Calculated properties

GeSnO3 (Pm-3m); HSE06 hybrid DFT; ρ_calc: 6.194 g/cm³; average nearest-neighbor distance: 2.168 Å; lattice parameter a: 4.003 Å; mean distance d_avg of the 6 nearest atoms from the Sn site: 2.002 Å
MoSeTe (P3m1), keeping the MnSeTe lattice; rVV10; C13: 40.67 GPa; C33: 90.58 GPa; C44: 38.99 GPa; polycrystalline Poisson's ratio ν (Hill average): 0.259
Er2CCl2 (P-3m1); MACE-MPA-0+D3(BJ) (machine-learned potential); incompressibility: 36 GPa
Ti2PtPdGa2 (P-6m2); DFT (PBEsol); E_f: -0.8 eV per atom
V2CoNi2Si4 (P3m1); r2SCAN meta-GGA; magnetic moment per atom: 0.2 Bohr magnetons per atom
MoNi2Ag (P4/mmm); HSE06 hybrid DFT; density of states N(E) averaged over approximately EF ± 0.2 eV: 0.432 states/eV per atom; mean Fermi velocity ⟨vF⟩: 6.727 10⁵ m/s
Sc3Ni2Cu (P-3m1), -1.6% biaxial strain in the (0001) plane; HSE06 hybrid DFT; density of states N(E) averaged over approximately EF ± 0.4 eV: 0.524 states/eV per atom; E(ε) − E(0): 4.724 meV per atom; mean in-plane stress (negative in compression): -2.843 GPa
PtSi (Pnma), keeping the PuSi lattice; DFT (PBEsol); density of states N(E) averaged over approximately EF ± 0.4 eV: 0.452 states/eV per atom
Ge2Sn2STe3 (P4/mmm); DFT (PBEsol); incompressibility: 54 GPa
C7H5NO5 (P-1), (001) plane strained biaxially by +0.75%; r2SCANh; calculated minimum vertical band gap: 3.506 eV
PdSn6 (P4/mmm); LDA+SOC; atomic volume: 24 Å^3/atom
MnReIr8 (P4/m), ferromagnetic alignment; MS1; largest local magnetic moment (spin contribution): 3.160 Bohr magnetons
FeN3O3Br (P63mc), at 3 GPa; r2SCAN+rVV10 (remark: doubtful); hole conductivity effective mass (directional harmonic mean): 2.258 m_0
Pd2Cu2Sn (C2/m), +3% biaxial strain in (001), no Poisson relaxation; WC+SOC; density of states N(E) averaged over approximately EF ± 0.2 eV: 0.419 states/eV per atom
Bi2GeO5 (Cmc21), -3% biaxial strain in the (001) plane; r2SCAN meta-GGA; E(ε) − E(0): 17.61 meV per atom; mean in-plane stress (negative in compression): -6.322 GPa
Sc2Ti2BiSb (I4mm); r2SCAN meta-GGA; density of states N(E) averaged over approximately EF ± 0.2 eV: 1.096 states/eV per atom
8H-SiC, (11-20) plane strained biaxially by -2.4%; WC; effective mass of electrons: 0.38 m_0; vs observed: unstrained SiC (alpha, wurtzite, P63mc): electron mass 0.6 m_e (300 K)
Pd8Pb2Bi (C2/m); r2SCAN meta-GGA; ρ_calc: 12.68 g/cm³; average nearest-neighbor distance: 2.764 Å; lattice parameter a: 15.09 Å; unit-cell edge length b: 4.164 Å; unit-cell edge length c: 6.472 Å; conventional unit-cell parameter β: 108.2 degrees
Cs4Pd2Te3Se (C2/m), Cm configuration, 0% heteroatomic pairs; HSE06 hybrid DFT; calculated Eg: 1.8 eV
Li3ZnSc8Ni4 (I4/mmm); PET-OMat-S (machine-learned potential); E_f: -0.3 eV per atom
TaIr2 (Cmmm); PET-OMat-S (machine-learned potential); atomic volume: 16 Å^3/atom
CoFe4Ni3 (C2); MEAM (force field); shear modulus (VRH average): 63.80 GPa; Young's modulus (Voigt–Reuss–Hill average): 171.3 GPa; polycrystalline Poisson's ratio ν (Hill average): 0.343; polycrystalline longitudinal sound velocity: 5.676 km/s; transverse acoustic velocity vT in polycrystalline form: 2.776 km/s; Debye characteristic temperature from elastic data: 411.4 K
AgCu4NiSn2 (Pm), +1% biaxial strain in the (010) plane; r2SCAN+rVV10; calculated Eg: 0.0 eV
V4Mo3Cu (P4/mmm); PET-OMat-S (machine-learned potential); softest optical mode frequency at q = 0 (negative if unstable): 58.45 cm⁻¹
MnFe3PtNi3 (Cm), strained +1.2% in shear between [010] and [001]; HSE06 hybrid DFT (remark: not the ground state); magnetic moment per atom: 2.0 Bohr magnetons per atom
Au2SbSe (R-3m); PET-MAD-S 1.6 (machine-learned potential); atomic volume: 22 Å^3/atom
Cs3Cl2Br (P-6m2), +1.6% uniaxial strain along [0001], other dimensions held; DFT (PBEsol); static relative permittivity: 6
Pd8Ni3Pt (P1), uniaxial strain ∥ [100]: +1.6%, transverse dimensions constant; r2SCAN meta-GGA; calculated Eg: 0.0 eV
HfTaSe4 (P-3m1), +1.5% biaxial strain in (0001), no Poisson relaxation; rev-vdW-DF2; density of states N(E) averaged over approximately EF ± 0.2 eV: 0.428 states/eV per atom; E(ε) − E(0): 4.475 meV per atom; mean in-plane stress (negative in compression): 2.107 GPa
Hg2ZnSb2 (P3m1); TM (remark: doubtful: the cell isn't fully relaxed); atomic volume: 25 Å^3/atom
MoAl5 (P321); HSE06 hybrid DFT; atomic volume: 15 Å^3/atom; vs observed: volume 15.45 Å³/atom (diffraction)
Pb3Au2Hg2Sb4 (P-3m1), keeping the Ca3Au2Hg2Sb4 lattice; DFT (PBEsol) (remark: doubtful: the average over energy may be far from the value at the Fermi level itself, and can even change the other way); density of states N(E) averaged over approximately EF ± 0.4 eV: 0.341 states/eV per atom